{"compound": "C24H10F24N10Ir2", "space_group": "P-1, No. 2", "method": "DD-r²SCANH", "calculated E_g [eV]": 6.44}
{"compound": "PtCrF6", "space_group": "P-1, No. 2", "system": "spin polarisation off", "method": "SOGGA", "density of states N(E) averaged over approximately E_F ± 0.4 eV [states/eV per atom]": 0.969}
{"compound": "γ-lithium phosphate", "system": "(010)-plane biaxial strain: +3%, cell clamped out of plane", "method": "hybrid DFT (HSE06)", "calculated E_g [eV]": 7.48, "measured": "unstrained Li3PO4 (Pnma): optical gap 8.16 eV (single crystal, 293 K, optical absorption edge at K = 100 cm-1)"}
{"compound": "MnNi3La2Si4", "space_group": "P-4m2, No. 115", "method": "AM05", "magnetic moment [Bohr magnetons per atom]": 0.25}
{"compound": "AuOsSc2", "space_group": "P4/mmm, No. 123", "method": "DFT (LDA)", "formation energy per atom [eV/atom]": -0.72}
{"compound": "In2NP", "space_group": "P3m1, No. 156", "method": "SevenNet-l3i5 (machine-learned potential)", "average volume per atom [Å3/atom]": 20.7}
{"compound": "Cu2CdSiS2Se2", "space_group": "C2", "system": "+1.5% shear strain between [100] and [010]", "method": "PBEsol+D3(BJ)", "average electron effective mass [mₑ]": 0.11}
{"compound": "Ni12PdFe3", "space_group": "P4/mmm, No. 123", "system": "strained +4.5% in shear between [001] and [110]", "method": "DFT (r2SCAN)", "density of states N(E) averaged over approximately E_F ± 0.4 eV [states/eV per atom]": 0.735, "spin polarization near E_F [%]": -61.78, "maximum local spin moment [μB]": 3.134}